Task: estimate the HSE result for the Ti₂GeN (112̄0) surface (R3̄m, no. 166) (4.5 Å slab).
Answer: electron work function 3.24 eV

Q: What does GGA-PBEsol give for Rb₃RhF₆ (P3̄m1, no. 164)?
A: The one-third of the trace of the high-frequency dielectric tensor is 2.057, the long-wavelength index of refraction (isotropic average) is 1.434 and the Δn (n_e − n_o) is -0.017.

Q: What does DD-r2SCANH give for Sb2SSe2 (Cm)?
A: The theoretical bandgap is 0.68 eV.
As measured, Sb2SSe2 (alloy, Pnma) has a band gap of 1.25 eV (nanostructure, optical absorption).

Task: estimate the GGA-PBEsol result for ordered Sn₀.₅Si₂.₅Ge₂C (P3m1, no. 156).
Answer: DOS near E_F (about ±0.4 eV) 0.105 states/eV per atom

Q: What does r²SCAN give for Co substituting for Sn (CoSn) in rock-salt SnSe (1 out of 16)?
A: The total magnetization of the cell is 3 μ_B and the largest atomic spin magnetic moment is 2.402 μ_B.

Q: What does r2SCAN+D3(BJ) give for a sheet of ScOBr (Pmmn) (3 layers)?
A: The electron effective mass is 1.10 m_0.

Task: estimate the GGA-PBEsol result for Ag substituting for Pt (AgPt) in PtZn₃ (I4/mmm, no. 139) (1 out of 9).
Answer: DOS near E_F (about ±0.4 eV) 0.215 states/eV per atom

Task: estimate the r²SCAN result for the ordered InP₀.₂As₀.₈ (110) surface (I4/mmm, no. 139) (11.2 Å slab) (remark: doubtful).
Answer: DOS near E_F (about ±0.2 eV) 0.580 states/eV per atom

Task: estimate the HSE result for the LiO₂ (001) surface (Pbca, no. 61) (11.0 Å slab).
Answer: theoretical bandgap 2.03 eV

Task: estimate the MS-PBEl result for Al substituting for Rh in L12 TaRh3 (Pm-3m) (16.7% Al).
Answer: DOS near E_F (about ±0.4 eV) 0.499 states/eV per atom

Task: estimate the r²SCAN result for Sn substituting for Ge (SnGe) in Ag₂CdGeS₄ (Pmn2₁, no. 31) (1 out of 4).
Answer: substitution energy E_sub -0.05 eV

Task: estimate the HISS result for the SrAgVTe₃ (100) surface (P2₁/m, no. 11) (7.6 Å slab).
Answer: theoretical bandgap 1.20 eV

Task: estimate the MACE-MPA-0 (machine-learned potential) result for VCr7Fe (Fmm2).
Answer: shear modulus (VRH average) 112.9 GPa, Young's modulus E in the Hill approximation 289.2 GPa, largest normal-mode wavenumber at the simulation cell's Brillouin-zone center 306.4 cm⁻¹, VCr₈–VFe₈ mixing energy (I4/mmm endmembers as reference) 52.98 meV/atom, isotropic Poisson ratio (VRH) 0.281 and isotropic aggregate V_P 7.133 km s⁻¹

Task: estimate the GGA-PBEsol result for SrCa5S6 (C2/m).
Answer: B_0 60 GPa

Task: estimate the HSE result for MnFe3Co2 (Cmmm).
Answer: theoretical bandgap 0.00 eV

Q: What does GGA-PBEsol give for a neutral Al-on-Cu antisite defect (AlCu) in MnCu₂Al Heusler alloy (Fm3̄m, no. 225) (32-site supercell) (remark: doubtful)?
A: The total magnetization of the cell is 27.19 μ_B.

Task: estimate the r2SCAN+SOC result for Sn substituting for Bi in Nb5Bi (C2/m) (1 in 4) (remark: doubtful: it includes the strain energy of another functional's geometry).
Answer: substitution energy E_sub -1.02 eV

Q: What does r2SCAN+rVV10 give for the (10-10) surface of Ag2V3S6Se (P-62m) (14.1 Å film)?
A: The electron work function is 4.85 eV.

Q: What does HSE give for the ordered Cd₀.₇₅Zn₀.₂₅Te (010) surface (Pmc2₁, no. 26) (15.6 Å slab)?
A: The ⟨d_NN⟩ is 2.753 Å, the vertical distance between the film's topmost and bottommost nuclei is 13.39 Å and the min. internuclear distance is 2.686 Å.

Q: What does r2SCAN+D3(BJ) give for YClBr₂ (C2/m, no. 12)?
A: The theoretical bandgap is 4.31 eV.

Task: estimate the HISS result for ordered Cd₀.₄Hg₀.₆S₀.₆Se₀.₄ (Imm2, no. 44).
Answer: theoretical minimum direct band gap 1.103 eV and directional harmonic mean hole mass ⟨1/m_h*⟩⁻¹ 0.238 m_0

Q: What does optB88-vdW give for the (10-10) surface of Ca3IrIn3Ge2 (P-62m) (12.6 Å film) (remark: doubtful: it includes the strain energy of another functional's geometry)?
A: The surface formation energy is 1.01 J m⁻².

Q: What does r²SCAN give for MgPd5Zn2 (I4/mmm)?
A: The lattice parameter along the a axis is 4.111 Å, the c is 13.81 Å, the crystal density is 9.778 g/cm^3, the ⟨d_NN⟩ is 2.638 Å and the min. internuclear distance is 2.591 Å.

Q: What does HSE give for the ScHfIrCo (110) surface (F4̄3m, no. 216) (6.7 Å slab)?
A: The DOS near E_F (about ±0.2 eV) is 0.505 states/eV per atom, the spin polarisation of the electronic states near the Fermi level is -8.43 % and the largest atomic spin magnetic moment is 1.757 μ_B.